{"compound": "Hf1 N1 Nb2", "space_group": "P4/nmm", "system": "+1% (001) biaxial strain", "method": "PET-MAD-S 1.6 (machine-learned potential)", "lowest optical phonon at the zone centre (negative if imaginary) [cm⁻¹]": 66.40}
{"compound": "Al1 As1 In1 P1", "space_group": "Pmm2", "system": "+1% (001) biaxial strain", "method": "LMBJ", "calculated band gap [eV]": 1.83}
{"compound": "Ir1 Ta7", "space_group": "I4/mmm", "method": "DFT-PBEsol", "volume [Å³/atom]": 17.0}
{"compound": "LiAg3Ge2O6", "space_group": "P21", "method": "r²SCAN+D3(BJ)", "formation energy [eV/atom]": -1.25}
{"compound": "Ag2 Ba1 Ca1 F2 Te2", "space_group": "P4mm", "method": "DFT-PBEsol", "formation energy [eV/atom]": -1.91}
{"compound": "In5GaS8", "space_group": "I-4", "system": "+2% uniaxial strain along [110]", "method": "PET-OMAD-S (machine-learned potential)", "remark": "without LO-TO splitting", "highest zone-center phonon frequency [cm-1]": 324}
{"compound": "As1 Ca2 Hg1 N1", "space_group": "P4/mmm", "system": "using the Ca2HgNSb cell parameters", "method": "PET-OMAD-S (machine-learned potential)", "lowest optical phonon at the zone centre (negative if imaginary) [cm⁻¹]": -43.46}
{"compound": "In1 Sn1", "space_group": "P4/mmm", "system": "under 1 GPa", "method": "DFT-HSE06", "calculated band gap [eV]": 0.00, "experimental value": "In1 Sn1 (phase not stated) at ambient pressure: band gap 0 eV (a metal, no gap)"}
{"compound": "Ge2 O7 Ti2", "space_group": "C2/m", "system": "using the Ti2Si2O7 cell parameters", "method": "DFT-PBEsol", "lowest optical phonon at the zone centre (negative if imaginary) [cm⁻¹]": -136.2}
{"compound": "TiSnPtSe6", "space_group": "P3m1", "system": "+3.6% biaxial strain in the (0001) plane, other dimensions held", "method": "rVV10", "lowest optical phonon at the zone centre (negative if imaginary) [cm⁻¹]": -50.83}
{"compound": "As2 Ga3 In2 P3", "space_group": "R3m", "method": "AM05", "formation energy [eV/atom]": -0.27}
{"compound": "B1 K3 P2", "space_group": "C2/c", "method": "MACE-MPA-0 (machine-learned potential)", "volume [Å³/atom]": 29.0, "experimental value": "volume 29.20 Å³/atom (diffraction)"}
{"compound": "Br1 H2 I3 Tl2", "space_group": "Fmm2", "system": "-0.5% (001) biaxial strain", "method": "SCAN+rVV10", "volume [Å³/atom]": 31.1}
{"compound": "ScCl3", "space_group": "R-3", "method": "G0W0+BSE", "binding energy of the lowest direct exciton [eV]": 1.370, "energy of the lowest bright exciton [eV]": 6.000, "refractive index at 589 nm with excitons": 1.857}
{"compound": "Ag1 Ga1 Zr1", "space_group": "I4mm", "method": "DFT-HSE06", "formation energy [eV/atom]": -0.28}
{"compound": "wolframite-type magnesium tungstate", "system": "-1% (001) biaxial strain", "method": "DFT-HSE06", "remark": "without LO-TO splitting", "highest zone-center phonon frequency [cm-1]": 950, "experimental value": "unstrained MgWO4 (wolframite, P2/c): highest zone-centre phonon 916.8 cm⁻¹ (298 K, highest Raman-active mode, Ag; infrared modes not listed, Raman spectroscopy)"}
{"compound": "Ba2 Br2 F1 H1", "space_group": "P-4m2", "method": "DFT-HSE06", "remark": "doubtful: it includes the strain energy of another functional's geometry", "formation energy [eV/atom]": -2.48}
{"compound": "N3 Ta1 W2", "space_group": "P4/mmm", "method": "MACE-MPA-0 (machine-learned potential)", "formation energy [eV/atom]": -0.43}
{"compound": "Ge1 Se3 Sr2", "space_group": "P-3m1", "method": "DFT-r2SCAN", "lowest optical phonon at the zone centre (negative if imaginary) [cm⁻¹]": -45.61}
{"compound": "Na2LiInI4", "space_group": "I4/mmm", "method": "DFT-PBEsol", "formation energy [eV/atom]": -1.17}
{"compound": "HfZrMoN3", "space_group": "P-6m2", "method": "optB86b-vdW", "density of states within about 0.4 eV of the Fermi level [states/eV per atom]": 0.553}
{"compound": "Al1 As1 Ga3 N3", "space_group": "Pm", "method": "MACE-MPA-0 (machine-learned potential)", "volume [Å³/atom]": 14.1}
{"compound": "Al1 O2 Tl1", "space_group": "P63/mmc", "method": "DFT-PBEsol", "formation energy [eV/atom]": -2.02}
{"compound": "antiperovskite Ni3ZnC", "system": "+0.8% (001) biaxial strain", "method": "optB88-vdW", "density of states within about 0.2 eV of the Fermi level [states/eV per atom]": 0.962, "energy relative to the unstrained cell [meV/atom]": 1.599, "mean in-plane stress, positive in tension [GPa]": 2.924}